Computed values

According to DFT (LDA), Sc4Te3Se (Cmmm) (uniaxial strain ∥ [100]: +2.4%, transverse dimensions constant) has a calculated band gap of 0.00 eV.
According to PET-OMat-S (machine-learned potential), In2GaP2As (Immm) has a bulk elastic modulus of 70 GPa.
At the DFT-HSE06 level, ZnO (zinc oxide) (I4/m) shows an average volume per atom of 14.3 A^3/atom. In the lab, ZnO (P63mc) shows a volume of 11.90 Å³/atom (298 K, diffraction).
According to rSCAN, Hg4CdSe2Te3 (R3m) (remark: doubtful: it includes the strain energy of another functional's geometry) has an E_f of -0.29 eV atom⁻¹.
At the rev-vdW-DF2 level, MoS2 (molybdenum disulphide) (P6_3mc) shows an average volume per atom of 17.5 A^3/atom. As measured, MoS2 (R3m) has a volume of 17.61 Å³/atom (diffraction).
According to BEEF-vdW, VCrPt6 (P4/mmm) (under biaxial strain of +0.75% in the (001) plane) has a net spin moment of 0.50 μB per atom.
At the RPA@r2SCAN level, Ru3Ni (Imm2) shows an E_f of 0.13 eV atom⁻¹.
According to DFT (LDA), PtC2O4 (P2_1/c) has an average volume per atom of 11.7 A^3/atom.